DFT results

With DFT-LDA, we obtain for beta-gallium sesquioxide [C2/m, monoclinic] (-1% uniaxial deformation along [010]) a calculated band gap of 1.89 eV. In the lab, unstrained Ga2O3 (beta (monoclinic), C2/m) shows a band gap of 4.7 eV (XPS O 1s energy loss).

Calculations on AlTaO4 [P-4m2] with GGA-PBEsol yield a calculated band gap of 3.01 eV.

With GGA-PBE, we obtain for HfTiCN [R3m] (on the lattice of HfZrCN) a calculated band gap of 0.00 eV.

Calculations on Mg2SnSiN4 [I-4] (+1.5% uniaxial strain along [100], other dimensions held) with DFT-LDA yield a calculated band gap of 2.18 eV.

With HSE, we obtain for trigonal Cd₂SSe [P3m1, trigonal] (+0.5% uniaxial deformation along [0001]) a calculated band gap of 1.78 eV.

With HSE06@PBE, we obtain for alpha-cristobalite-like carbon dioxide a calculated band gap of 9.03 eV.

With r²SCAN, we obtain for gaspéite (nickelous carbonate) (+0.5% equibiaxial strain in (0001)) a calculated band gap of 2.98 eV.

With HSEsol, we obtain for indium mononitride (+2% equibiaxial strain in (0001)) (remark: doubtful: the step to a band edge, which was taken from another method's bands, may not hold here) a calculated band gap of 0.50 eV. As measured, unstrained InN (P63mc) has a band gap of 0.7 eV (photoluminescence).

With mBJ, we obtain for GeSiS4 [I-4] a calculated band gap of 3.19 eV.

Calculations on orthorhombic TiCr₂NbO₈ [Cmmm, orthorhombic] with HSEsol yield a calculated band gap of 0.00 eV.

With optB88-vdW, we obtain for orthorhombic Rb₅Cl₃Br₂ [Immm, orthorhombic] a calculated band gap of 4.42 eV.

Calculations on rhombohedral Ru₂CoNiPt₄ [R-3m, rhombohedral] (constrained to the Ru₂CoNiAl₄ lattice) with WC yield a calculated band gap of 0.00 eV.

Calculations on rhombohedral NaMoSO [R3m, rhombohedral] (+2% equibiaxial strain in (0001)) with PW91 yield a calculated band gap of 0.00 eV.

With HSE, we obtain for monoclinic HfTiSi₄N₈ [Pm, monoclinic] a calculated band gap of 3.24 eV.

Calculations on petedunnite (CaZnSi₂O₆) [C2/c, monoclinic] (under +2.25% shear between [100] and [010]) with GLLB-SC yield a calculated band gap of 7.35 eV.

With GGA-PBEsol, we obtain for trigonal ScAlN₂ [P3m1, trigonal] (+0.75% uniaxial deformation along [0001]) a calculated band gap of 3.21 eV.

With GGA-PBEsol, we obtain for PdAuBi8 [C222] (-0.75% uniaxial strain along [010]) a calculated band gap of 0.00 eV.

Calculations on matlockite-type CaFCl with GGA-PBEsol yield a calculated band gap of 5.52 eV.

With GGA-PBE, we obtain for GeHfO4 [P21] a calculated band gap of 4.49 eV.

With HSEsol, we obtain for monoclinic Hf₂N₂O [P2₁/m, monoclinic] a calculated band gap of 2.24 eV.

With HSE06@PBE, we obtain for orthorhombic Sn₃GeO₈ [Cmmm, orthorhombic] (+2% uniaxial deformation along [010]) a calculated band gap of 2.58 eV.

Calculations on tetragonal Pb₂HfTiO₆ [P4/mmm, tetragonal] with GGA-PBEsol yield a calculated band gap of 1.64 eV.

Calculations on tetragonal lead(II) zirconate [P4mm, tetragonal] with HSE yield a calculated band gap of 3.14 eV.

Calculations on Ga3Al5N8 [Cm] (-1% biaxial strain in the (001) plane) with GGA-PBEsol yield a calculated band gap of 3.28 eV.

With r²SCAN, we obtain for rhombohedral HfSi₄CGe₄ [R3m, rhombohedral] a calculated band gap of 0.00 eV.

Calculations on cubic manganese disulphide [Fd-3m, cubic] (+1.5% uniaxial deformation along [111]) with WC yield a calculated band gap of 0.00 eV. Measurements on unstrained MnS2 (Pa-3) find a band gap of 2.0 eV (approximate value quoted from Zhou et al.).

Calculations on antifluorite dipotassium monoxide with GGA-PBE yield a calculated band gap of 1.71 eV.

Calculations on tetragonal WCrN [P4/nmm, tetragonal] with RPBE yield a calculated band gap of 0.00 eV.

With HSE, we obtain for monoclinic Sc₃YAl₂N₆ [C2/m, monoclinic] a calculated band gap of 1.51 eV.

Calculations on monoclinic Al₃InN₄ [Cm, monoclinic] with DFT-LDA yield a calculated band gap of 2.25 eV.

With LAK, we obtain for hexagonal HfTiWC [P-6m2, hexagonal] a calculated band gap of 0.00 eV.

Calculations on 4H-copper with rev-vdW-DF2 yield a calculated band gap of 0.00 eV. When Cu (phase not stated) is measured, the band gap is 0 eV (a metal, no gap).